Formula; Space group; Case; Method; Remark; Result; observed
B5N4P; I-4; -; TASK; doubtful; average electron effective mass 0.35 m_e; -
LaLiTe2; P3m1; -; PET-OMat-S (machine-learned potential); -; "stiffness matrix element C44 2.94 GPa; ν_VRH 0.354"; -
Sn2Cu3; C2/m; -; PBEsol; -; cell volume per atom 16.5 Å³ per atom; -
SrCa5Ga4As8; C2; -; r²SCAN+D3(BJ); -; formation energy -1.04 eV/atom; -
Cd4SSe3; R3m; -1% biaxial strain in the (0001) plane; HISS; -; "calculated minimum direct energy gap 1.942 eV; E_strain 1.693 meV atom⁻¹; half-trace of the in-plane stress tensor (compression negative) -0.988 GPa"; -
Sn3Te2I2; C2/m; -; rVV10; -; "m_h* (harmonic average over directions) 0.120 m_e; arithmetic mean of the Voigt and Reuss shear moduli 10.79 GPa; Young's modulus (Voigt–Reuss–Hill average) 27.83 GPa; ν_VRH 0.290"; -
2H-WTe2; -; -; r²SCAN+rVV10+SOC; -; calculated energy gap 0.78 eV; WTe2 (6-layer polytype, Pmn21): band gap 0.03 eV (film, doped, 2 layers, 10 K, ARPES)
Sc2Mn2Ni3Rh; Fmmm; -; optB86b-vdW; doubtful: it includes the strain energy of another functional's geometry; mixing energy relative to ScMnRh2 and ScMnNi2 in the P4/mmm structure -2.092 meV atom⁻¹; -
LaTlF4; P4/mmm; -; TM; -; cell volume per atom 18.1 Å³ per atom; -
Mo3Al5; Cmmm; -; GAM; -; cell volume per atom 14.9 Å³ per atom; -
InTl3Ba4Sb4; Cm; -; r2SCAN; -; "m_h* (harmonic average over directions) 0.424 m_e; arithmetic mean of the Voigt and Reuss shear moduli 16.98 GPa; Young's modulus (Voigt–Reuss–Hill average) 42.73 GPa; highest phonon frequency at q = 0 for the cell used in the calculation 128.1 cm⁻¹; mixing energy relative to BaTlSb and BaInSb in the P63mc structure 2.078 meV atom⁻¹; ν_VRH 0.259"; -
CaBa3; Fm-3m; on the lattice of Ba3Sr; rMS-RPBEl; -; near-Fermi-level density of states (DOS, window half-width ≈ 0.2 eV) 1.717 states/eV per atom; -
K2NaI3; I4/mmm; -; LDA; -; "stiffness matrix element C13 5.18 GPa; stiffness matrix element C33 47.97 GPa; stiffness matrix element C44 3.79 GPa; ν_VRH 0.315; longitudinal sound velocity v_l (polycrystalline) 2.856 km/s; polycrystalline transverse sound velocity 1.485 km/s"; -
HfSiO4; I4_1/amd; -; r2SCAN; -; formation energy -3.53 eV/atom; formation enthalpy -2050 kJ/mol, or -3.542 eV/atom (powder, 298 K, drop solution calorimetry)
K3BAsP; Cc; -; r2SCAN; -; "crystallographic density D_x 2.157 g/cm^3; ⟨d_NN⟩ 2.475 Å; unit cell dimension a 9.473 Å; unit-cell edge length b 8.973 Å; length of lattice vector c 9.104 Å; conventional unit cell angle β 111.4 °"; -
Pd2TiMg; Fm-3m; -; r2SCAN; -; formation energy -0.62 eV/atom; -